DFT results

ZnNiO2 (space group Pmmm) by HSE06 hybrid DFT -> volume 9.4 Å³/atom
ordered MgSe0.5Te0.5 (space group #156), under biaxial strain of -0.5% in the (0001) plane by r2SCAN meta-GGA -> volume 29.6 Å³/atom
SnCs2Cl2I2 (space group #139), under biaxial strain of +0.8% in the (100) plane by PET-OMAD-S+D3(BJ) (machine-learned potential) -> volume 39.2 Å³/atom
LiAgPbF6 (space group P312) by BEEF-vdW -> volume 15.4 Å³/atom
In8PAs6Sb (space group R3m) by GFN1-xTB (tight binding) -> volume 28.6 Å³/atom
α-quartz germanium(IV) oxide, under biaxial strain of -1.5% in the (0001) plane by SG4 -> volume 13.5 Å³/atom; vs measured: unstrained GeO2 (P3221): volume = 13.53 Å³/atom (diffraction)
GaTi2C (space group #166) by PET-MAD-S 1.6 (machine-learned potential) -> volume 13.6 Å³/atom
Rh2LuCa (space group #123) by OFR2 -> volume 18.8 Å³/atom
Pd3S2 (space group R32) by r2SCAN meta-GGA -> volume 17.2 Å³/atom
Ba2Mg (space group I4/mmm) by PET-MAD-S 1.6 (machine-learned potential) -> volume 49.7 Å³/atom
In2HgCu2Se4S (space group #8) by HSE06 hybrid DFT -> volume 25.0 Å³/atom
Mg3ZnS3Te (space group R3m) by HSE06 hybrid DFT -> volume 24.4 Å³/atom
ordered TiPtSn0.75Si0.25 (space group #25) by r2SCAN meta-GGA -> volume 19.0 Å³/atom
hafnium molybdate (space group #164), under biaxial strain of -3.6% in the (0001) plane by HSE06+D3 -> volume 16.2 Å³/atom
AuNO2F6 (space group #10), under an applied pressure of 1.5 GPa by PBEsol+D3(BJ) -> volume 11.9 Å³/atom
Tl2PdClBr3 (space group Amm2) by MACE-MPA-0 (machine-learned potential) -> volume 37.3 Å³/atom
Ta2TiSi2C5 (space group #156) by PET-MAD-S 1.6 (machine-learned potential) -> volume 12.4 Å³/atom
lead hafnium oxide (space group #161) by r2SCAN meta-GGA -> volume 14.2 Å³/atom; vs measured: PbHfO3 (Pbam): volume = 14.12 Å³/atom (diffraction)
NbTa2N3 (space group #190) by DFT (PBEsol) -> volume 11.2 Å³/atom
Pd2Ge (space group #129) by PET-OMat-S (machine-learned potential) -> volume 15.9 Å³/atom
Sn8CSi (space group I-4) by r2SCAN meta-GGA -> volume 28.9 Å³/atom
CuLa2C (space group #71) by optB88-vdW -> volume 25.1 Å³/atom
Ga3AlP2Sb2 (space group P3m1), +1% uniaxial strain along [11-20] by DFT (PBEsol) -> volume 24.4 Å³/atom
beta-tungstia (space group #60), under an applied pressure of 12 GPa by r2SCAN+rVV10+SOC -> volume 11.6 Å³/atom; vs measured: WO3 (P21/c) at ambient pressure: volume = 13.24 Å³/atom (diffraction)